BaGeF4 [P4/mmm] by N12-SX -> calculated smallest valence-to-conduction band gap at the same k-point 6.077 eV
Ba3SrSi2S8 [C2] by r²SCAN -> volume 27.8 Å3/atom
TaW3 [Cmcm] by PBEsol -> E_form -0.09 eV/atom
pyrochlore lutetium titanate, [001] axis strained uniaxially by -1% by r²SCAN -> volume 11.3 Å3/atom
CaEu2Zn2Ga [I4mm] by PBEsol -> excess enthalpy over a mechanical mixture of P4/mmm Ca3Zn2Ga and P4/mmm Eu3Zn2Ga -5.159 meV/atom, Poisson's ratio (Voigt–Reuss–Hill average) 0.239, longitudinal acoustic velocity (polycrystalline average) 3.481 km s⁻¹, transverse acoustic velocity vT in polycrystalline form 2.039 km s⁻¹, ΘD (elastic) 233.2 K
Bi3S3O2 [I4/mmm], -1.5% uniaxial strain along [100] by rVV10 -> volume 21.5 Å3/atom [observed: unstrained Bi3S3O2 (I4/mmm): volume 20.31 Å³/atom (diffraction)]
AgCuAl2 [Pmm2], fixed AgCuZn2 cell by r²SCAN -> electron-phonon resistivity at 300 K 8.6 μΩ·cm
Sr2Al3Sn [R-3m] by rSCAN -> electronic density of states near the Fermi level (within about 0.2 eV) 0.410 states/eV per atom
TiCu4Al [F-43m] by r²SCAN -> volume 13.0 Å3/atom
In3AlPAs3 [Pmm2], external pressure of 2 GPa by LDA -> volume 24.8 Å3/atom
LaMgNi2Ga2 [P-3m1] by AM05 -> E_form -0.47 eV/atom
Cs2K2OAt2 [I4/mmm], on the lattice of Cs2Rb2OAt2 by PBEsol -> lowest ω_opt(Γ) (< 0 if imaginary) 27.21 cm^-1
NbWV4 [F-43m] by r²SCAN (remark: without LO-TO splitting) -> highest-frequency Γ mode without LO–TO splitting 412 cm^-1
hexagonal Ni3Sn, biaxial ε∥ = +0.8%, (10-10) plane by HSE06 -> calculated electronic band gap 0.00 eV [observed: unstrained Ni3Sn (P63/mmc): band gap 0 eV (a metal, no gap)]
Pd2AlGa [P4/mmm] by MS-PBEl -> volume 14.2 Å3/atom
ScAl2N3 [Imm2] by r²SCAN (remark: without LO-TO splitting) -> highest-frequency Γ mode without LO–TO splitting 693 cm^-1
InAlGaP3 [Cc] by LDA (remark: doubtful: it includes the strain energy of another functional's geometry) -> E_form -0.40 eV/atom
La2NiCuC [P4/mmm], on the lattice of La2NiZnC by HISS -> net spin moment 0.11 μB/atom
MgCN2 [P63/mmc] by PBEsol -> volume 10.9 Å3/atom
TaTiRu4Rh2 [P4/mmm] by BEEF-vdW -> volume 14.6 Å3/atom
aluminum sulfide (Al2S3) [I41md] by PBEsol (remark: without LO-TO splitting) -> highest-frequency Γ mode without LO–TO splitting 534 cm^-1
HgCd2SSe2 [P3m1] by PBEsol -> volume 27.2 Å3/atom
Ag3TaSSe3 [R3m] by PBEsol -> orientationally averaged refractive index in the long-wavelength limit 2.369, linear birefringence (e-ray index minus o-ray index) 0.029
K2TlCl3 [Immm] by r²SCAN -> length of lattice vector a 4.472 Å, b 6.340 Å, lattice constant c 13.50 Å, mass density 3.375 g/cm³, ⟨dNN⟩ 3.144 Å